Computed values

Task: estimate the PBEsol result for the (112̄0) surface plane of F₆HfLi₂ [No. 162] (10.1 Å thick).
Answer: valence band maximum below the vacuum level 7.60 eV

Q: What does PBE give for the (101̄0) surface plane of ordered Mg₀.₅Zn₀.₅O [No. 166] (5.3 Å thick)?
A: The valence band maximum below the vacuum level is 4.84 eV.

Task: estimate the vdW-DF-cx result for the (110) surface plane of AgPS₃ [No. 12] (5.7 Å thick).
Answer: valence band maximum below the vacuum level 5.55 eV

Q: What does LDA give for a nanosheet of HLiO [No. 129] (1L)?
A: The valence band maximum below the vacuum level is 5.24 eV.

Task: estimate the r²SCAN+D3(BJ) result for a nanosheet of SSeSn [No. 186] (1L) (remark: doubtful).
Answer: valence band maximum below the vacuum level 6.60 eV

Q: What does r²SCAN give for a sheet of gamma-GaSe [R3m] (3 layers)?
A: The valence band maximum below the vacuum level is 5.62 eV.
Experiment gives GaSe (P-6m2) an ionisation energy of 5.4 eV (ultraviolet photoemission in ultrahigh vacuum).

Q: What does r²SCAN give for a nanosheet of ordered W₀.₅Mo₀.₅Te₂ [No. 51] (N = 2 layers)?
A: The valence band maximum below the vacuum level is 4.86 eV.

Task: estimate the PBEsol result for the (110) surface plane of cubic GaP (15.6 Å thick).
Answer: valence band maximum below the vacuum level 5.34 eV
In the lab, it shows an ionisation energy of 6.01 eV ((110) face).

Q: What does r²SCAN give for a slab cut parallel to the (010) plane of LaO₃Y (roughly 8 angstroms thick, using the ordered phase's crystallographic axes, outermost lanthanum atoms replaced by scandium)?
A: The valence band maximum below the vacuum level is 5.08 eV.

Task: estimate the LDA result for the (11-20) surface of B2NP [R3m] (7.2 Å film).
Answer: valence band maximum below the vacuum level 5.22 eV

Task: estimate the PBE result for the (112̄0) surface plane of HgNPSn [No. 156] (7.9 Å thick).
Answer: valence band maximum below the vacuum level 5.17 eV

Q: What does PBE give for the (101̄0) surface plane of 2H-AlN (13.6 Å thick)?
A: The valence band maximum below the vacuum level is 5.64 eV.
When AlN (P63mc) is measured, the ionisation energy is 9.5 eV (air-exposed epitaxial film, unchanged after sputter and anneal, synchrotron ARUPS).

Q: What does PBEsol give for the (11-20) surface of InAlPSb [P3m1] (8.5 Å film)?
A: The valence band maximum below the vacuum level is 5.17 eV.

Q: What does r²SCAN give for a (0001) film of Y2O3 (about 10 Å thick, with Ga for the outermost Y)?
A: The valence band maximum below the vacuum level is 6.68 eV.

Q: What does PBEsol give for the (010) surface plane of AsCd [No. 61] (11.7 Å thick)?
A: The valence band maximum below the vacuum level is 4.63 eV.

Task: estimate the LAK result for a nanosheet of BiSbTe₃.
Answer: valence band maximum below the vacuum level 5.22 eV

Task: estimate the LDA result for the (112̄0) surface plane of Ge₂PbSi [No. 160] (4.2 Å thick).
Answer: valence band maximum below the vacuum level 4.85 eV

Q: What does PBE give for the (110) surface plane of zinc-blende CSn [No. 216] (3.6 Å thick hydrogen-passivated film)?
A: The valence band maximum below the vacuum level is 4.91 eV.

Task: estimate the PBE0@PBE result for the (001) surface of ZnP2O6 [C2/c] (4.7 Å film).
Answer: valence band maximum below the vacuum level 10.03 eV

Q: What does LDA give for the (010) surface plane of Al₄AsGaP₄ [No. 8] (7.9 Å thick)?
A: The valence band maximum below the vacuum level is 5.77 eV.

Task: estimate the HSE06@PBE result for the (10-10) surface of Mg2SnZn3S3Se3 [P31m] (6.0 Å film).
Answer: valence band maximum below the vacuum level 5.33 eV

Task: estimate the PBEsol+D3(BJ) result for the (0001) surface plane of corundum (Al₂O₃) (8.7 Å thick).
Answer: valence band maximum below the vacuum level 6.55 eV

Q: What does LDA give for a sheet of Bi2InSbTe6 [Pm] (1 layer) (remark: doubtful)?
A: The valence band maximum below the vacuum level is 5.33 eV.

Q: What does HSE06@PBE give for a nanosheet of portlandite (CaH₂O₂) (N = 2 layers)?
A: The valence band maximum below the vacuum level is 6.25 eV.